First-principles data

- rock-salt MgS [Fm-3m, #225]: B3LYP cell parameter a 5.246 Å; vs measured: a = 5.2 Å (298 K, X-ray powder diffraction)